First-principles data

Compound	Space group	Case	Method	Remark	Result	observed
K3NaAg8	P3m1	-	GGA-PBE	-	mass density 5.736 g cm⁻³; mean NN distance 3.096 Å; lattice parameter a 5.853 Å; lattice parameter c 9.791 Å; average Ag-site bond length (first coordination sphere) 3.190 Å	-
CsRbH2	R-3m	-	GGA-PBE	-	mass density 3.007 g cm⁻³; mean NN distance 3.094 Å; lattice parameter a 4.407 Å; lattice parameter c 21.71 Å; ⟨d⟩ from the H site to its 6 NNs 3.123 Å	-
Au2O3Te	Pma2	-	rev-vdW-DF2	-	mass density 9.256 g cm⁻³; mean NN distance 2.000 Å; lattice parameter a 9.579 Å; lattice parameter b 5.989 Å; lattice parameter c 3.562 Å; ⟨d⟩ from the Au site to its 6 NNs 2.719 Å	-
AlBP2	P-3m1	-	r2SCAN+rVV10	-	mass density 2.998 g cm⁻³; mean NN distance 2.183 Å; lattice parameter a 3.193 Å; lattice parameter c 12.51 Å; average P-site bond length (first coordination sphere) 2.507 Å	-
La3Sn7	Cmmm	-	GGA-PBEsol	-	mass density 7.561 g cm⁻³; mean NN distance 3.223 Å; lattice parameter a 4.571 Å; lattice parameter b 25.72 Å; lattice parameter c 4.661 Å; average Sn-site bond length (first coordination sphere) 3.292 Å	a = 4.592, b = 26.19, c = 4.681 Å (293 K, diffraction, on the paper's own axes)
Sr3HfMn2O9	P4/mmm	-	GGA-PBE	not the ground state	mass density 6.207 g cm⁻³; mean NN distance 2.095 Å; lattice parameter a 3.989 Å; lattice parameter c 11.69 Å; ⟨d⟩ from the Mn site to its 6 NNs 1.954 Å	-
Hg4ScY3	Im-3m	-	GGA-PBE	-	mass density 9.261 g cm⁻³; mean NN distance 3.189 Å; lattice parameter a 7.365 Å; ⟨d⟩ from the Hg site to its 8 NNs 3.189 Å	-
cubic PbHfO3	Pm-3m	started as Pmmm	GGA-PBEsol	-	mass density 10.39 g cm⁻³; mean NN distance 2.224 Å; lattice parameter a 4.107 Å; minimum Pb–neighbor distance d_min 2.904 Å	-
CuZn4O5	Imm2	-	GGA-PBEsol	-	mass density 5.731 g cm⁻³; mean NN distance 1.957 Å; lattice parameter a 3.213 Å; lattice parameter b 16.07 Å; lattice parameter c 4.546 Å; ⟨d⟩ from the Cu site to its 4 NNs 1.964 Å	-
NbSb2Ta	Imm2	-	LDA	-	mass density 10.54 g cm⁻³; mean NN distance 2.759 Å; lattice parameter a 3.664 Å; lattice parameter b 3.690 Å; lattice parameter c 12.06 Å; ⟨d⟩ from the Sb site to its 6 NNs 2.767 Å	-
Co4PdPt2Rh	P2/m	-	GGA-PBEsol	-	mass density 13.57 g cm⁻³; mean NN distance 2.593 Å; lattice parameter a 4.583 Å; lattice parameter b 2.643 Å; lattice parameter c 8.575 Å; cell angle beta (conventional cell) 100.2 degrees	-
Al2O6PbSn	P4/mmm	-	LDA	-	mass density 7.803 g cm⁻³; mean NN distance 1.982 Å; lattice parameter a 3.718 Å; lattice parameter c 7.326 Å; ⟨d⟩ from the Al site to its 6 NNs 1.854 Å	-
O6ScSn2Ta	P4/mmm	-	LDA	-	mass density 7.223 g cm⁻³; mean NN distance 2.114 Å; lattice parameter a 3.993 Å; lattice parameter c 8.063 Å; ⟨d⟩ from the Sn site to its 12 NNs 2.844 Å	-
Pt2SSe3	Pm	Pm chemical order, 33% hetero-pairs	r2SCAN+D3(BJ)	-	mass density 8.884 g cm⁻³; mean NN distance 2.463 Å; lattice parameter a 8.254 Å; lattice parameter b 3.682 Å; lattice parameter c 8.261 Å; cell angle beta (conventional cell) 101.1 degrees	-
Se4SnZr	P-3m1	-	r2SCAN+D3(BJ)	-	mass density 5.620 g cm⁻³; mean NN distance 2.700 Å; lattice parameter a 3.805 Å; lattice parameter c 12.39 Å; ⟨d⟩ from the Se site to its 3 NNs 2.700 Å	-
Pb2NiN2	I4/mmm	-	rev-vdW-DF2	-	mass density 9.550 g cm⁻³; mean NN distance 2.021 Å; lattice parameter a 3.845 Å; lattice parameter c 11.79 Å; ⟨d⟩ from the Ni site to its 2 NNs 1.750 Å	-
B4FePt3	Pm	-	GGA-PBEsol	-	mass density 14.35 g cm⁻³; mean NN distance 1.997 Å; lattice parameter a 4.124 Å; lattice parameter b 3.189 Å; lattice parameter c 6.181 Å; cell angle beta (conventional cell) 103.1 degrees	-
O3Sc2	R3m	-	GGA-PBEsol	-	mass density 3.796 g cm⁻³; mean NN distance 2.040 Å; lattice parameter a 3.385 Å; lattice parameter c 18.23 Å; average Sc-site bond length (first coordination sphere) 2.103 Å	O3Sc2 (cubic, Ia-3): density 3.864 g/cm³ (298 K)
Al4Ru3	Cm	-	GGA-PBEsol	-	mass density 6.708 g cm⁻³; mean NN distance 2.505 Å; lattice parameter a 9.059 Å; lattice parameter b 2.874 Å; lattice parameter c 7.834 Å; cell angle beta (conventional cell) 93.62 degrees	-
AsPPbSi	R3m	-	rev-vdW-DF2	-	mass density 6.045 g cm⁻³; mean NN distance 2.445 Å; lattice parameter a 3.437 Å; lattice parameter c 27.49 Å; ⟨d⟩ from the Si site to its 4 NNs 2.284 Å	-
AgCuO	Cmme	-	GGA-PBEsol	-	mass density 7.088 g cm⁻³; mean NN distance 1.907 Å; lattice parameter a 5.932 Å; lattice parameter b 7.559 Å; lattice parameter c 3.917 Å; ⟨d⟩ from the Ag site to its 2 NNs 2.102 Å	-
Ge3HfTi2O9	P4/mmm	-	GGA-PBE	-	mass density 5.654 g cm⁻³; mean NN distance 2.099 Å; lattice parameter a 3.981 Å; lattice parameter c 11.79 Å; ⟨d⟩ from the Ge site to its 12 NNs 2.805 Å	-
InN2Sc	P4/mmm	-	r²SCAN	-	mass density 6.432 g cm⁻³; mean NN distance 2.290 Å; lattice parameter a 3.238 Å; lattice parameter c 4.623 Å; ⟨d⟩ from the Sc site to its 6 NNs 2.297 Å	-
LaS3Sc	P3m1	-	GGA-PBEsol	-	mass density 4.170 g cm⁻³; mean NN distance 2.643 Å; lattice parameter a 4.403 Å; lattice parameter c 6.641 Å; average S-site bond length (first coordination sphere) 3.029 Å	-
MgO6Sr2W	P4/mbm	-	GGA-PBEsol	-	mass density 6.338 g cm⁻³; mean NN distance 2.053 Å; lattice parameter a 5.533 Å; lattice parameter c 8.206 Å	-
Rb2PdAgF6	Fm-3m	-	GGA-PBEsol	-	mass density 5.139 g cm⁻³; mean NN distance 2.278 Å; lattice parameter a 8.641 Å; ⟨d⟩ from the Rb site to its 12 NNs 3.057 Å	-
face-centered cubic Au	-	uniaxially strained by -1.6% along [001]	GGA-PBEsol	-	mass density 19.25 g cm⁻³; mean NN distance 2.875 Å; min. Au–1NN distance 2.875 Å; maximum first-shell bond length around gold 2.909 Å; average transverse strain 0.770 %	unstrained Au (fc cubic, Fm-3m): density 19.3 g/cm³ (293 K)
FeLiO6Zr2	Amm2	-	GGA-PBEsol	not the ground state	mass density 4.111 g cm⁻³; mean NN distance 1.940 Å; lattice parameter a 8.009 Å; lattice parameter b 5.592 Å; lattice parameter c 6.156 Å; ⟨d⟩ from the Li site to its 7 NNs 2.636 Å	-
In4N6ScY	Cm	-	r²SCAN	-	mass density 5.924 g cm⁻³; mean NN distance 2.145 Å; lattice parameter a 6.231 Å; lattice parameter b 10.78 Å; lattice parameter c 5.650 Å; cell angle beta (conventional cell) 90.12 degrees	-
SeTeW	P6_3mc	-	PBE+D3(BJ)	-	mass density 9.859 g cm⁻³; mean NN distance 2.604 Å; lattice parameter a 3.388 Å; lattice parameter c 13.23 Å; ⟨d⟩ from the W site to its 6 NNs 2.633 Å	-
Al3As2InPSb	Amm2	-	GGA-PBE	-	mass density 4.017 g cm⁻³; mean NN distance 2.519 Å; lattice parameter a 4.164 Å; lattice parameter b 8.389 Å; lattice parameter c 11.79 Å; ⟨d⟩ from the In site to its 4 NNs 2.666 Å	-
CrP	P6_3/mmc	input structure: wurtzite (B4)	GGA-PBEsol	-	mass density 4.582 g cm⁻³; mean NN distance 2.251 Å; lattice parameter a 3.900 Å; lattice parameter c 4.567 Å; minimum Cr–neighbor distance d_min 2.251 Å	CrP (Pnma): density 5.5 g/cm³ (single crystal, 300 K, electrolytic crystals, specific gravity)